Simulation summary

Calculations on a neutral Va_Se center (site 4 of 4) in hexagonal ordered W0.25Mo0.75Se2 (space group #187) (48-atom cell) with HSE06@PBE yield a computed maximum bandgap in the neighbourhood of the Fermi energy of 0.775 eV and a computed energy gap between occupied and unoccupied states of 0.775 eV.

Calculations on vanadium substituting for Ti (site 1 of 2) in trigonal Ti2Si3C5 (space group #156) (1 in 6) with r2SCAN yield a computed maximum bandgap in the neighbourhood of the Fermi energy of 1.258 eV and a computed energy gap between occupied and unoccupied states of 0.000 eV.

Calculations on a La_Mg center (site 1 of 2) in monoclinic MgZn2O3 (space group #8) (1 in 6) with PBEsol yield a computed maximum bandgap in the neighbourhood of the Fermi energy of 1.312 eV and a computed energy gap between occupied and unoccupied states of 0.000 eV. When MgZn2O3 (alloy, P63mc) is measured, the band gap is 3.99 eV (film, optical transmission).

Calculations on a Si_N center (next to 4 In, 1 Sc and 1 Y) in tetragonal YScInN3 (space group #107) (1 in 15) with HSEsol yield a computed maximum bandgap in the neighbourhood of the Fermi energy of 0.561 eV, a computed energy gap between occupied and unoccupied states of 0.561 eV, a net spin magnetic moment per cell of 1 μB and a highest spin magnetic moment among all atomic sites of 0.286 μB.

Calculations on monoclinic HfGeSi4N8 (space group #6) with PBE0 yield a computed maximum bandgap in the neighbourhood of the Fermi energy of 4.912 eV and a computed energy gap between occupied and unoccupied states of 4.912 eV.

Calculations on monoclinic Zn6STe5 (space group #8) with HSE06@PBE yield a computed maximum bandgap in the neighbourhood of the Fermi energy of 1.598 eV and a computed energy gap between occupied and unoccupied states of 1.598 eV.

With r2SCAN+rVV10, we obtain for a Sb_Pb center in β-PbO (space group #57) (1 in 16) a computed maximum bandgap in the neighbourhood of the Fermi energy of 2.135 eV and a computed energy gap between occupied and unoccupied states of 0.000 eV. When undoped PbO (massicot, Pbcm) is measured, the band gap is 2.8 eV.

With HSE06@PBE, we obtain for a neutral Va_O center in spinel CdIn2O4 (28-atom cell) a computed maximum bandgap in the neighbourhood of the Fermi energy of 0.677 eV and a computed energy gap between occupied and unoccupied states of 0.620 eV.

With PBE, we obtain for In3Ga4AlP8 (space group Pm) a computed maximum bandgap in the neighbourhood of the Fermi energy of 1.007 eV and a computed energy gap between occupied and unoccupied states of 1.007 eV.

Calculations on a Bi_Ge center (site 2 of 7) in monoclinic ordered Si0.5Ge0.5 (space group #8) (1 in 21) with SCAN yield a computed maximum bandgap in the neighbourhood of the Fermi energy of 0.383 eV and a computed energy gap between occupied and unoccupied states of 0.000 eV. In experiments on Si0.5Ge0.5 (alloy, amorphous), the optical gap is 1.45 eV (film, hydrogenated a-Si,Ge:H, about 50 at.% Ge, glow discharge, Tauc plot).

With rev-vdW-DF2, we obtain for Bi substituting for Te (site 3 of 3) in W2SeTe3 (space group P3m1) (1 in 12) a computed maximum bandgap in the neighbourhood of the Fermi energy of 0.489 eV and a computed energy gap between occupied and unoccupied states of 0.000 eV.

With HSE06, we obtain for trigonal ordered In0.5Al0.5Se0.5Te0.5 (space group #156) a computed maximum bandgap in the neighbourhood of the Fermi energy of 1.087 eV and a computed energy gap between occupied and unoccupied states of 1.087 eV.

Calculations on a neutral Zn vacancy in Mg2CdZnO4 (space group P3m1) (32-atom cell) with HSE06+D4 yield a computed maximum bandgap in the neighbourhood of the Fermi energy of 1.682 eV, a computed energy gap between occupied and unoccupied states of 0.133 eV, a net spin magnetic moment per cell of 2 μB and a highest spin magnetic moment among all atomic sites of 0.476 μB.

Calculations on ZnTe (space group F-43m) with HSE06@PBE yield a computed maximum bandgap in the neighbourhood of the Fermi energy of 1.988 eV and a computed energy gap between occupied and unoccupied states of 1.988 eV. Experimentally, ZnTe (F-43m) has a band gap of 2.26 eV (298 K).

Calculations on a Te_Se center (site 2 of 3) in trigonal ordered WS0.5Se1.5 (space group #156) (1 in 12) with PBE+D3(BJ) yield a computed maximum bandgap in the neighbourhood of the Fermi energy of 0.716 eV and a computed energy gap between occupied and unoccupied states of 0.716 eV.

Calculations on a neutral Cu_i center in rhombohedral NaInO2 (space group #166) (28-atom cell) with LDA yield a computed maximum bandgap in the neighbourhood of the Fermi energy of 1.221 eV and a computed energy gap between occupied and unoccupied states of 0.000 eV. Experiment gives undoped NaInO2 (R-3m) a band gap of 3.9 eV (powder).

Calculations on a Sn_Al center (site 2 of 3) in rhombohedral ordered Ga0.5Al1.5O3 (space group #146) (16.7% Sn) with HSE06 yield a computed maximum bandgap in the neighbourhood of the Fermi energy of 2.758 eV, a computed energy gap between occupied and unoccupied states of 0.225 eV and a highest spin magnetic moment among all atomic sites of 0.393 μB. In the lab, Ga0.5Al1.5O3 (alloy, R-3c) shows a band gap of 7.88 eV (film, XPS energy-loss onset).

Calculations on A-type Y2O3 (under +1% of biaxial strain in the (0001) plane) with HSE06@PBE yield a computed maximum bandgap in the neighbourhood of the Fermi energy of 5.828 eV and a computed energy gap between occupied and unoccupied states of 5.828 eV. Experimentally, unstrained Y2O3 (Ia-3) has a band gap of 5.6 eV (approximate).

Calculations on a Cl_S center (site 2 of 4) in rhombohedral Zn3S2Se (space group #160) (8.33% Cl) with PBEsol yield a computed maximum bandgap in the neighbourhood of the Fermi energy of 1.383 eV and a computed energy gap between occupied and unoccupied states of 0.000 eV.

Calculations on a neutral P_As center in tetragonal In3P2As (space group #119) (30-atom cell) with PBE0@PBE yield a computed maximum bandgap in the neighbourhood of the Fermi energy of 1.827 eV and a computed energy gap between occupied and unoccupied states of 1.827 eV.

Calculations on a neutral In-on-Sc antisite in YSc2InN4 (space group R-3m) (32-atom cell) with PBEsol yield a computed maximum bandgap in the neighbourhood of the Fermi energy of 0.799 eV and a computed energy gap between occupied and unoccupied states of 0.799 eV.

With PBE, we obtain for a S_Cl center in a sheet of ordered VCl1.5Br1.5 (16.7% S) (remark: doubtful: the cells may differ in a second way, such as a distortion that only some of them made, so their differences needn't come from the stated change) a computed maximum bandgap in the neighbourhood of the Fermi energy of 0.808 eV and a computed energy gap between occupied and unoccupied states of 0.034 eV.

With HSE06, we obtain for a neutral Rb_i center in B1 RbCl (32-atom cell) a computed maximum bandgap in the neighbourhood of the Fermi energy of 6.012 eV, a computed energy gap between occupied and unoccupied states of 0.000 eV and a highest spin magnetic moment among all atomic sites of 0.007 μB. In experiments on undoped RbCl (NaCl type, Fm-3m), the band gap is 8.2 eV.

Calculations on trigonal ordered Ga0.375Al0.625P (space group #156) with LDA yield a computed maximum bandgap in the neighbourhood of the Fermi energy of 1.539 eV and a computed energy gap between occupied and unoccupied states of 1.539 eV.

With HSE06, we obtain for a neutral Pt_Zr center in rhombohedral ordered Zr0.5Ti0.5PtSn (space group #160) (24-atom cell) a computed maximum bandgap in the neighbourhood of the Fermi energy of 0.650 eV and a computed energy gap between occupied and unoccupied states of 0.085 eV.

With PBE, we obtain for a neutral S_Se center (next to 2 Hg and 2 Mg) in orthorhombic ordered Mg0.75Hg0.25S0.5Se0.5 (space group #25) (32-atom cell) a computed maximum bandgap in the neighbourhood of the Fermi energy of 1.389 eV and a computed energy gap between occupied and unoccupied states of 1.389 eV.

With PBE+D3(BJ), we obtain for a neutral Va_Ga center in hexagonal ordered In0.5Ga0.5S (space group #187) (32-atom cell) (remark: doubtful: the moment doesn't fit the electron count, so bands are partly filled on this k-mesh) a computed maximum bandgap in the neighbourhood of the Fermi energy of 0.622 eV and a computed energy gap between occupied and unoccupied states of 0.000 eV.

With HSE06@PBE, we obtain for a neutral Hf_Zr center (site 2 of 2) in orthorhombic ordered Hf0.25Zr0.75O2 (space group #38) (24-atom cell) a computed maximum bandgap in the neighbourhood of the Fermi energy of 6.197 eV and a computed energy gap between occupied and unoccupied states of 6.197 eV.

With PBE, we obtain for a neutral Va_O center (next to 1 Ga and 3 Zn) in rhombohedral GaZnAlO4 (space group #160) (28-atom cell) a computed maximum bandgap in the neighbourhood of the Fermi energy of 1.532 eV and a computed energy gap between occupied and unoccupied states of 1.532 eV.

With PBE, we obtain for trigonal ordered W0.5Mo0.5SSe (space group #156) a computed maximum bandgap in the neighbourhood of the Fermi energy of 0.618 eV and a computed energy gap between occupied and unoccupied states of 0.618 eV. In experiments on W0.5Mo0.5SSe (alloy, P63/mmc), the optical gap is 1.74 eV (nanostructure, UV-Vis absorbance).

Calculations on thortveitite-type Mg2As2O7 (space group #12) with HSE06@PBE yield a computed maximum bandgap in the neighbourhood of the Fermi energy of 4.928 eV and a computed energy gap between occupied and unoccupied states of 4.928 eV.

Calculations on hexagonal BN (space group #187) with PBEsol yield a computed maximum bandgap in the neighbourhood of the Fermi energy of 4.240 eV and a computed energy gap between occupied and unoccupied states of 4.240 eV. In experiments on it, the optical gap is 6.04 eV (deep-UV cryogenic micro-photoluminescence of the exciton).